Computed values

Ca5MgTe5S in Cm, monoclinic by HSE06 => calculated smallest direct gap 2.881 eV
CsGeO6Cl in P312, trigonal by r²SCAN0 => calculated smallest direct gap 5.480 eV
Ga2Y3N5 in C2/m, monoclinic by HSE06 => calculated smallest direct gap 2.877 eV
Ba5Bi2OSe in P4/mmm, tetragonal, keeping the Ba5Bi2OTe lattice by M06-SX => calculated smallest direct gap 0.980 eV
stannite Cu2ZnSiTe4 in I-42m, +1.6% biaxial strain in the (001) plane by PBEsol => calculated smallest direct gap 0.164 eV [experiment: unstrained Cu2ZnSiTe4 (stannite, I-42m): band gap 1.47 eV (300 K, direct)]
Zr2Pt3S5Se5 in P3m1 by HSE06+D3(BJ) => calculated smallest direct gap 0.896 eV
SrBiCuS2Se in Cmcm, orthorhombic by SCAN0 => calculated smallest direct gap 3.004 eV
H3CdSI3 in P1 by HSE06+D3(BJ) => calculated smallest direct gap 3.124 eV
hemusite (Cu6SnMoS8), at p = 2 GPa by r2SCAN => calculated smallest direct gap 0.900 eV
C10H10Br6IN2P in C2/m, at 3 GPa by DD-r²SCANH => calculated smallest direct gap 2.289 eV
Ca4GeTe2S3 in C2, monoclinic, -2.4% [100] uniaxial strain by HSE06 => calculated smallest direct gap 2.611 eV, energy relative to the unstrained cell 4.024 meV/atom, uniaxial stress, positive in tension -1.974 GPa
Ca2ZnO3 in Immm, orthorhombic by r2SCAN => calculated smallest direct gap 3.678 eV
CaGa2SSe3 in P1, triclinic by HSE06 => calculated smallest direct gap 3.515 eV, hole mass (harmonic mean over directions) 0.990 m_e
NaCuHgSiS4 in I-4, tetragonal, keeping the CuAgHgSiS4 lattice by HSE06 => calculated smallest direct gap 1.994 eV
AuSbS2 in Pnma, orthorhombic by evGW@r²SCAN => calculated smallest direct gap 1.267 eV, median energy of the optical transitions 3.755 eV
In8Al2P8BiSb in Pm, monoclinic by r²SCAN+rVV10 => calculated smallest direct gap 0.192 eV
C4H4N8O2 in P21/c, at 3 GPa by N12-SX => calculated smallest direct gap 3.341 eV
BaLuTe2F in P4/mmm, tetragonal by HSE06 => calculated smallest direct gap 1.566 eV, shear modulus (Hill average) 29.43 GPa, Young's modulus (Hill average) 73.67 GPa, elastic constant C11 103.7 GPa, elastic constant C12 25.23 GPa, elastic constant C13 12.84 GPa
Mg2NF in I41/amd by r2SCAN => calculated smallest direct gap 3.008 eV
C4H6As10 in P21/c by rVV10 => calculated smallest direct gap 0.249 eV
ordered Ga0.75Al0.25P0.75As0.25 in Pmm2, orthorhombic by r2SCAN => calculated smallest direct gap 1.844 eV
monoclinic Ga2S3 in Cc, monoclinic, (001) biaxial strain, ε∥ = +3.6%, ε⊥ = 0 by r2SCAN => calculated smallest direct gap 2.218 eV [experiment: unstrained Ga2S3 (Cc): band gap 2.8 eV]
ordered CsLaTe0.5Se1.5 in P3m1, trigonal by PBE0 => calculated smallest direct gap 3.562 eV
ZnCd2Sn3O6 in P4mm, at 4 GPa by PBE0 => calculated smallest direct gap 2.156 eV
BaPb2Te3 in P-3m1, trigonal, under biaxial strain of -1% in the (0001) plane by r2SCAN => calculated smallest direct gap 1.644 eV
TiGeO4 in I-4, tetragonal, keeping the SiGeO4 lattice by optB86b-vdW => calculated smallest direct gap 4.139 eV
BaCdSbF in P4/nmm, tetragonal by PBEsol => calculated smallest direct gap 0.234 eV
RuP4 in C2221, orthorhombic by r²SCAN+rVV10 => calculated smallest direct gap 1.483 eV [experiment: RuP4 (r, CdP4 type, P21/c): band gap 0.38 eV (powder, 300 to 500 K, thermal gap, twice the resistivity activation energy, resistivity vs temperature)]
chalcopyrite CdSiAs2 in I-42d, tetragonal by HSE06 => calculated smallest direct gap 1.444 eV [experiment: band gap 1.6 eV]
ordered Zn0.4Cd0.6Se0.1S0.1Te0.8 in P1, triclinic, under biaxial strain of +1% in the (001) plane by r2SCAN => calculated smallest direct gap 1.216 eV
Cu2ZnGeTe4 in I-42m, +3.38% shear strain between [001] and [100] by HSE06 => calculated smallest direct gap 0.415 eV
Hg3Zn3SSe5 in P3m1 by TASK => calculated smallest direct gap 0.682 eV